1. half-Heusler HfNiSn: r²SCAN mean atomic volume 18.6 Å³ per atom; vs experiment: volume 18.76 Å³/atom (diffraction)
2. rhombohedral Sr2FePtO6 [R-3]: HSE (remark: the magnetic order is undecided) net spin moment 0.10 Bohr magnetons per atom
3. rhombohedral NbFe [R-3m]: r²SCAN magnetization μ_0M (r2SCAN) 0.00 T
4. ZrMn6Ge6 [P6/mmm]: r²SCAN modulus of rigidity 103 GPa, modulus of elasticity in tension 250 GPa
5. hexagonal Zr2ZnC [P6_3/mmc]: r²SCAN D_calc 6.31 g/cm^3, energy relative to competing phases 117 meV/atom, cohesive energy of the solid 5.69 eV/atom, DOS at the Fermi level 0.70 per eV per atom
6. monoclinic Na2Al2TeS3 [C2]: r²SCAN net spin moment 0.00 Bohr magnetons per atom
7. Zn2TeS [I-42d]: the RPA on the volume (on r2SCAN's orbitals) RPA equilibrium volume 23.75 Å³ per atom
8. monoclinic CaLaCrTiO6 [Pc], (11-3) facet: r2SCAN+U surface energy γ 1.42 J m-2
9. cubic Ti8ON7 [Fm-3m]: r²SCAN modulus of rigidity 186.1 GPa, modulus of elasticity in tension 458 GPa
10. orthorhombic YMnB4 [Pbam]: r²SCAN ΔEf -0.66 eV/atom
11. trigonal CaGe2 [P-3m1]: r²SCAN mean atomic volume 23.0 Å³ per atom
12. monoclinic BaCrF7 [P2_1/c]: r2SCAN+U (remark: the magnetic order is undecided) net spin moment 0.22 Bohr magnetons per atom
13. cubic LiCaSb [F-43m]: r²SCAN ΔEf -1.00 eV/atom
14. monoclinic LiInAs2O7 [C2]: AFQMC on the volume (with the RPA's size correction) AFQMC bulk modulus 96.6 GPa, AFQMC atomic volume 12.55 Å³ per atom, relative change in cell volume on going from DFT to auxiliary-field QMC -0.9 %
15. hexagonal Nb4GaC2 [P6_3/mmc]: r²SCAN ΔEf -0.55 eV/atom
16. β-BiFeO3: r2SCAN+U maximum altermagnetic splitting ΔE_max 0.20 eV, average altermagnetic spin splitting 0.040 eV, energy of the lowest non-altermagnetic order relative to the lowest altermagnetic order 26.7 meV per magnetic atom
17. rhombohedral CaCN2 [R-3m]: AFQMC on cohesion (with the RPA's size correction) cohesive energy from auxiliary-field quantum Monte Carlo 5.706 eV/atom, correlation fraction of the cohesive energy (E_coh^corr/E_coh) 36 %
18. rhombohedral Hf2Mn3Ir [R-3m]: r²SCAN noncollinear stabilization energy relative to the most stable collinear configuration 0.0 meV per magnetic atom, non-collinear energy gain ΔE at fixed cell and atomic positions 0.0 meV per magnetic atom, energy gain of noncoplanar order over the lowest coplanar or collinear state 0.0 meV per magnetic atom, E(trial's own order) − E(lowest order found, collinear or not) 23.0 meV per magnetic atom, net moment per magnetic atom from an unconstrained noncollinear calculation 0.94 μ_B, μ₀M (noncollinearity allowed) 0.34 T
19. monoclinic AgAsO2 [C2]: AFQMC on the volume (with the RPA's size correction and r2SCAN's curve) AFQMC bulk modulus 46.4 GPa, AFQMC atomic volume 16.79 Å³ per atom
20. orthorhombic Cu2ZnGeSe2S2 [Pmn2_1], (120) facet: r²SCAN surface energy γ 0.28 J m-2
21. orthorhombic Ba2CdAs2 [Cmc2_1], (150) facet: r2SCAN+rVV10 surface energy γ 0.74 J m-2
22. orthorhombic LaCoC2 [Amm2]: r²SCAN mean atomic volume 13.6 Å³ per atom
23. triclinic LiV4O10 [P1]: r2SCAN+U (remark: the magnetic order is undecided) net spin moment 0.00 Bohr magnetons per atom
24. cubic SnF3 [Fm-3m]: HSE calculated direct band gap 4.70 eV